Q: What does r²SCAN give for the (11-20) facet of Zr<sub>6</sub>FeAl<sub>2</sub> in No. 189?
A: The surface energy is 1.70 J/m².

Q: What does HSE06 give for MgCd<sub>3</sub>O<sub>4</sub> in No. 215?
A: The magnetic moment is 0.00 μB per atom.

Task: estimate the an optimally tuned hybrid (PBE-based) result for Rb<sub>2</sub>Be<sub>2</sub>Si<sub>2</sub>O<sub>7</sub> in No. 34.
Answer: tuned share of exact exchange at short range 37.0 % and spread of the Wannier function that it's tuned on 1.62 Å²

Task: estimate the HSE06 result for BeZnSi<sub>2</sub>As<sub>4</sub> in No. 82.
Answer: theoretical band gap 1.74 eV

Q: What does r2SCAN+rVV10 give for KLiSi<sub>2</sub>O<sub>5</sub> in No. 4?
A: The magnetic moment is 0.00 μB per atom.

Task: estimate the LDA against the same mixture relaxed again result for La<sub>2</sub>Rh<sub>2</sub>In in No. 15 (compare: mixture).
Answer: energy in LDA above the mixture of its competing phases 23 meV per atom

Q: What does r²SCAN give for Sc5O7 in C2/m?
A: The density is 3.79 g/cm³, the energy above competing phases is 66 meV/atom, the cohesive energy is 7.02 eV/atom and the states at Fermi level is 0.14 per eV per atom.

Q: What does r²SCAN give for CaNi<sub>4</sub>P<sub>3</sub> in No. 123?
A: The magnetic moment is 0.00 μB per atom.

Task: estimate the an optimally tuned hybrid with spin-orbit coupling result for AgAsO<sub>3</sub> in No. 148.
Answer: theoretical band gap 3.63 eV

Task: estimate the r²SCAN result for Ag<sub>3</sub>ZnIn<sub>3</sub> in No. 148.
Answer: formation energy -0.01 eV per atom

Task: estimate the r²SCAN result for the (110) facet of RhTe<sub>2</sub> in No. 205.
Answer: surface energy 0.54 J/m²

Task: estimate the r²SCAN result for the (111) facet of B2 AuZn in No. 221.
Answer: work function 4.59 eV

Task: estimate the r2SCAN+rVV10 result for MgHgS<sub>2</sub> in No. 122.
Answer: bulk modulus 61 GPa

Q: What does r²SCAN give for MgPd<sub>5</sub>Bi in No. 123?
A: The formation energy is -0.39 eV per atom.

Q: What does r2SCAN+rVV10 give for K<sub>2</sub>Ag<sub>2</sub>SnSe<sub>4</sub> in No. 13?
A: The volume is 27.5 Å³ per atom.
Experimentally, K2Ag2SnSe4 (P2/c) has a volume of 27.74 Å³/atom (diffraction).

Task: estimate the r2SCAN+rVV10 result for Li<sub>5</sub>Mg in No. 38.
Answer: formation energy -0.01 eV per atom

Q: What does r²SCAN give for Ni3Pt4 in R3?
A: The largest atomic moment is 1.01 μB, the magnetisation is 0.51 T, the size of the spin polarisation at Fermi level is 62 % and the lead of parallel spins over the best other order is 81 meV per magnetic atom.

Task: estimate the r2SCAN+rVV10 result for a V<sub>Ag</sub><sup>0</sup> center in Ag<sub>2</sub>HgSnTeSe<sub>3</sub> in No. 8 (Ag-rich).
Answer: formation energy 0.45 eV

Q: What does r²SCAN give for La<sub>2</sub>Ir<sub>2</sub>Si in No. 15?
A: The bulk modulus is 110 GPa.

Task: estimate the HSE06 result for Sb1 Si1 Te3 in R-3, rhombohedral.
Answer: complexity factor of the holes in HSE06 1.2, hole mass in HSE06, in the lightest direction 0.33 mₑ, hole mass in HSE06, in the heaviest direction 0.79 mₑ, least vertical distance from the holes' band to the next, near its edge, in HSE06 0.94 eV, assured complexity factor of the holes in HSE06 1.2 and assured density-of-states mass of the holes in HSE06 0.60 mₑ

Task: estimate the r²SCAN result for CaRh<sub>4</sub>Ge<sub>6</sub> in No. 121.
Answer: shear modulus 64 GPa and Young's modulus 166 GPa

Q: What does r2SCAN+rVV10 give for RbBa<sub>8</sub>Ag<sub>7</sub>Te<sub>8</sub>F<sub>8</sub> in No. 119 (non-spin-polarized)?
A: The density is 6.31 g/cm³ and the cohesive energy is 4.31 eV/atom.

Q: What does r²SCAN give for Zr<sub>2</sub>Ni<sub>3</sub>Al<sub>5</sub> in No. 160?
A: The volume is 14.7 Å³ per atom.

Q: What does PBE0 give for Ho<sub>2</sub>Ti<sub>2</sub>O<sub>7</sub> in No. 227?
A: The formation energy is -3.53 eV per atom.

Q: What does r²SCAN give for Mn<sub>4</sub>N<sub>3</sub> in No. 139?
A: The largest atomic moment is 3.34 μB, the magnetisation is 0.12 T, the size of the spin polarisation at Fermi level is 47 % and the lead of parallel spins over the best other order is -201 meV per magnetic atom.

Q: What does r2SCAN+rVV10 give for Sr<sub>6</sub>Sn<sub>2</sub>O in No. 14?
A: The volume is 32.2 Å³ per atom.

Task: estimate the r²SCAN result for the (31-2) facet of CaAgZn in No. 12.
Answer: work function 3.31 eV

Q: What does r²SCAN give for a V<sub>N</sub><sup>0</sup> center in Hf<sub>4</sub>NbN<sub>5</sub> in No. 87 (N-rich)?
A: The formation energy is 2.76 eV.

Q: What does DD-r2SCANH with spin-orbit coupling give for Cd5Se4S in P3m1?
A: The theoretical band gap is 1.85 eV.

Task: estimate the r²SCAN result for the (210) surface of AgCd in Pm-3m.
Answer: surface energy 0.93 J/m²

Q: What does r2SCAN+rVV10 give for Ba<sub>3</sub>ZnON<sub>2</sub> in No. 123?
A: The bulk modulus is 67 GPa.

Q: What does r²SCAN give for the (221) facet of PdSi<sub>15</sub>B<sub>8</sub>P<sub>8</sub> in No. 5?
A: The surface energy is 1.50 J/m².